Calculated properties

Q: What does DD-RSH-CAM give for BaNa$_{2}$GeSSe$_{3}$ (space group Cm) (+2% biaxial strain in the (001) plane, other dimensions held)?
A: The calculated smallest direct gap is 3.496 eV.

Task: estimate the PBEsol+SOC result for VH$_{4}$ (space group Cccm).
Answer: calculated band gap 0.00 eV

Task: estimate the PET-MAD-S 1.6+D3(BJ) (machine-learned potential) result for Cd2Mg3S3Se2 (space group Imm2) (-1.6% biaxial strain in the (010) plane).
Answer: energy relative to the unstrained cell 3.317 meV/atom and mean in-plane stress, positive in tension -1.342 GPa

Q: What does DFT-LDA give for Ga$_{2}$SSe$_{2}$ (space group R3m) (remark: doubtful: it includes the strain energy of another functional's geometry)?
A: The formation energy is -0.54 eV per atom.

Task: estimate the r2SCAN meta-GGA result for Ta5NbSi4 (space group P4/m).
Answer: volume 15.7 Å³ per atom

Task: estimate the r2SCAN+SOC result for Hf$_{3}$Ti$_{3}$CoSeS (space group P$\bar{6}$) (-1.6% biaxial strain in the (0001) plane) (remark: doubtful).
Answer: energy relative to the unstrained cell 5.782 meV/atom

Q: What does DFT (PBEsol) give for Ni3AuSe (space group Pm-3m)?
A: The calculated band gap is 0.00 eV.

Q: What does r2SCAN meta-GGA give for Pt$_{3}$CoGe$_{4}$ (space group Pm)?
A: The volume is 15.5 Å³ per atom.

Task: estimate the r2SCAN meta-GGA result for TlNa4Cl5 (space group Immm).
Answer: bulk modulus 25 GPa

Task: estimate the vdW-DF2 result for Nb4SnC3 (space group P63/mmc).
Answer: density of states within about 0.4 eV of the Fermi level 0.418 states/eV per atom

Task: estimate the PBEsol+DMFT result for hexagonal close-packed Ti.
Answer: largest lasting moment of a d shell in the paramagnet 0.142 μB, largest instantaneous moment of a d shell 1.680 μB and mass enhancement of the quasiparticles 1.214

Q: What does rev-vdW-DF2 give for ordered In$_{0.5}$Al$_{0.5}$Sb (space group R3m) (+2% biaxial strain in the (0001) plane) (remark: without LO-TO splitting)?
A: The highest zone-center phonon is 292 cm⁻¹.

Q: What does rVV10 give for C$_{6}$H$_{6}$O$_{7}$ (space group P2$_{1}$2$_{1}$2$_{1}$) (at 0.5 GPa) (remark: doubtful)?
A: The hole mass (harmonic mean over directions) is 8.188 m_e.

Task: estimate the optB86b-vdW result for Pb2CdSnS4 (space group R-3m).
Answer: calculated band gap 0.41 eV

Q: What does WC give for L10 CoPt (space group P4/mmm) (+2.25% shear strain between [100] and [001])?
A: The magnetic moment is 1.14 μB per atom.
In experiments on unstrained CoPt (P4/mmm), the net moment is 1.2 μB/atom.

Task: estimate the PET-OMAD-S (machine-learned potential) result for PbB$_{2}$ZrO$_{6}$ (space group R$\bar{3}$) (at 12 GPa).
Answer: volume 11.1 Å³ per atom

Q: What does HSE06 hybrid DFT give for La2Ga2In2O (space group I4/mmm)?
A: The bulk modulus is 41 GPa.

Q: What does SevenNet-l3i5 (machine-learned potential) give for Pd$_{2}$Cu$_{5}$ (space group C2/c)?
A: The bulk modulus is 157 GPa.

Task: estimate the DFT (PBEsol) result for TaCo$_{8}$ (space group I4/mmm).
Answer: density of states within about 0.2 eV of the Fermi level 1.164 states/eV per atom, spin polarisation near the Fermi level -59.77 % and largest spin moment on one atom 1.321 μB

Q: What does SCAN give for BeSrCaFeO$_{6}$ (space group F$\bar{4}$3m)?
A: The magnetic moment is 0.40 μB per atom.

Q: What does r2SCAN meta-GGA give for an atomically thin sheet of ordered GeS$_{1.5}$Te$_{0.5}$ (+0.8% biaxial strain in its plane) (remark: doubtful)?
A: The energy relative to the unstrained cell is 1.267 meV/atom.

Task: estimate the DFT-LDA result for TiNiGe (space group P-62m) (+1.6% biaxial strain in the (10-10) plane).
Answer: density of states within about 0.2 eV of the Fermi level 0.721 states/eV per atom

Task: estimate the DFT-LDA result for Ga6N2P3As (space group Cm) (remark: doubtful: it includes the strain energy of another functional's geometry).
Answer: formation energy -0.40 eV per atom

Task: estimate the PET-OMat-S (machine-learned potential) result for Fe$_{3}$Ni$_{5}$ (space group R$\bar{3}$m) (-0.8% biaxial strain in the (0001) plane).
Answer: volume 11.0 Å³ per atom

Q: What does MACE-MPA-0+D3(BJ) (machine-learned potential) give for BaAg$_{2}$SiS$_{3}$Se (space group Cmm2)?
A: The formation energy is -0.94 eV per atom.

Q: What does MACE-MPA-0 (machine-learned potential) give for Ru$_{3}$PtNiAl$_{5}$ (space group P4mm)?
A: The volume is 13.5 Å³ per atom.

Q: What does MVS give for PdMn (space group P4/mmm)?
A: The magnetic moment is 0.00 μB per atom.

Q: What does HSE06 hybrid DFT give for In2TiF6 (space group P-3m1) (+2.4% uniaxial strain along [1-100], other dimensions held)?
A: The calculated band gap is 3.67 eV.

Q: What does HSE06 hybrid DFT give for SrGeH$_{6}$ (space group Fm$\bar{3}$m)?
A: The calculated smallest direct gap is 2.909 eV, the shear modulus (Hill average) is 12.95 GPa, the Young's modulus (Hill average) is 33.62 GPa, the elastic constant C11 is 71.17 GPa, the elastic constant C12 is 5.99 GPa and the elastic constant C44 is 6.19 GPa.

Q: What does PET-OMat-S (machine-learned potential) give for Ag$_{2}$Fe$_{3}$Ge (space group R$\bar{3}$m) (remark: not the ground state)?
A: The shear modulus (Hill average) is 46.92 GPa, the Young's modulus (Hill average) is 123.6 GPa, the elastic constant C11 is 172.7 GPa, the elastic constant C12 is 81.00 GPa, the elastic constant C13 is 80.03 GPa and the elastic constant C33 is 186.0 GPa.

Task: estimate the r2SCAN meta-GGA result for Zn2SnAs3 (space group Cm).
Answer: density of states within about 0.2 eV of the Fermi level 0.399 states/eV per atom

Q: What does DFT (PBEsol) give for Pt2Al (space group P63/mmc)?
A: The lowest optical phonon at the zone centre (negative if imaginary) is 76.86 cm⁻¹.